GaHgITe, neutral Hg on the I site (Hg(I)) in a sheet, 36 atoms/cell / BLYP (remark: doubtful) / work function: 3.97 eV
In2W3O12 (Pbcn), (100) surface, 13.5 Å film / r²SCAN+D3(BJ) / conduction band minimum below the vacuum level: 3.91 eV
Ir6NbV (P-6m2) / HSE06 / K0: 362 GPa
CaGaInMg5 (C2/c) / HSE06 / calculated band gap: 0.00 eV
Al4CdSSb4 (R3m) / WC / directionally averaged hole effective mass (harmonic mean): 0.195 m₀
Ba3CaO6Sr2 (C2) / HSE06 / formation energy from the elements: -2.69 eV/atom
CoFe4Ni3Pt4 (Imm2) / MACE-MPA-0 (machine-learned potential) / formation energy from the elements: -0.12 eV/atom
K3ScTa2O9 (P-3m1), Zr substituting for Ta, 1 in 6 / HISS / mean density of states in a window of roughly ±0.4 eV centred on EF: 0.480 states/eV per atom
VHfTaC3 (I4mm), (110) surface, 4.4 Å film / HSE06 (remark: doubtful: it includes the strain energy of another functional's geometry) / γ_surf: 1.67 J m⁻²
AsGa6In2Se7 (P1), large pair separation / PET-OMat-S+D3(BJ) (machine-learned potential) / energy of the pair relative to the two isolated defects: 0.199 eV
Ba4BiI5 (Immm), (100) surface, 7.7 Å film / r2SCAN / work function: 3.06 eV
AuC2Cs(110) surface (P4/mmm), 10.0 Å thin film / r2SCAN / VBM depth below vacuum: 4.54 eV
Cs2MoO2S2 (C2/c) / PBEsol / cell volume per atom: 28.1 Å³/atom
Mn5Nb4V(110) surface (P4/mmm), 6.3 Å thin film / r2SCAN (remark: doubtful) / γ_surf: 2.12 J m⁻²
BNbNi (P-62m), substitutional Fe impurity at the Ni site (Fe(Ni)), site fraction 1/9 / r2SCAN / cell parameter a: 5.912 angstrom / lattice constant c: 3.280 angstrom / mean dopant–neighbour distance over the 12 closest atoms: 2.489 angstrom / lattice volume change on a per-atom basis: 0.226 %
Hg2MgSSe2(110) surface (Cmc21), 12.6 Å thin film / r2SCAN / VBM depth below vacuum: 5.94 eV
As2SSc6 (C2/m) / r2SCAN / cell volume per atom: 20.4 Å³/atom
InSSbSn(11-20) surface (R3m), 9.5 Å thin film / r²SCAN+rVV10 / VBM depth below vacuum: 4.82 eV
AgCu4Ni4Sn3 (Cm), substitutional Ga impurity at the Sn site (Ga(Sn)) (next to 2 Ag, 6 Cu and 4 Ni), site fraction 1/9 / PET-OMAD-S (machine-learned potential) / ΔE_sub: -0.43 eV
La2PtSn2 (C2/m) / BEEF-vdW / mean density of states in a window of roughly ±0.2 eV centred on EF: 0.649 states/eV per atom
ordered Sr0.5Ca1.5SCl2 (Pm) / r²SCAN+D3(BJ) / cell volume per atom: 26.5 Å³/atom
HfMnSb2(10-10) surface (P-3m1), 10.3 Å thin film / BLYP / mean density of states in a window of roughly ±0.2 eV centred on EF: 0.651 states/eV per atom / spin polarization P close to the Fermi level: 6.90 % / maximum site-projected spin moment: 3.628 Bohr magnetons
Mo2O6W (P42/mnm) / HSE06 (remark: doubtful: it includes the strain energy of another functional's geometry) / formation energy from the elements: -1.80 eV/atom
YTaN2O (Pmc21) / WC / calculated band gap: 2.44 eV [experiment: YTaN2O (alloy, Pnma): band gap 2.1 eV (diffuse reflectance)]
Nb5Si3 (pentaniobium trisilicide) (Fmmm), substitutional Y impurity at the Nb site (Y(Nb)) (site 3 of 3), site fraction 1/20 / r2SCAN / ΔE_sub: 0.85 eV
HfSnZr(10-10) surface (P-62m), 20.0 Å thin film / PET-OMat-S (machine-learned potential) / γ_surf: 1.65 J m⁻²
KCr5S8 (C2/m), neutral S vacancy (site 1 of 4), 28-atom cell / r²SCAN+rVV10 (remark: not the ground state) / calculated largest energy gap near the Fermi level: 0.543 eV / calculated energy separation between the highest filled and lowest empty states: 0.038 eV
ordered Zr0.375Ti0.625N (R-3m), substitutional O impurity at the N site (O(N)) (site 1 of 4), O doping level: 4.17% / r²SCAN+SOC / mean density of states in a window of roughly ±0.4 eV centred on EF: 0.385 states/eV per atom
Ag4Ti3 (I4/mmm) / r2SCAN / cell parameter a: 3.315 angstrom / lattice constant c: 21.52 angstrom / volumetric mass density: 8.077 g cm⁻³ / avg. NN distance rNN: 2.792 angstrom / average distance between Ti and its 14 nearest neighbours: 2.991 angstrom
S2SbTe3Y6(010) surface (C2/m), 18.5 Å thin film / r2SCAN / calculated band gap: 0.00 eV
AsBaSb(010) surface (P21/m), 8.5 Å thin film / HISS (remark: doubtful: it includes the strain energy of another functional's geometry) / γ_surf: 0.36 J m⁻²
InSc (P4/mmm), neutral Sc on the In site (Sc(In)), 32-atom supercell, Sc-rich conditions / r²SCAN+rVV10 / ΔEf: -0.07 eV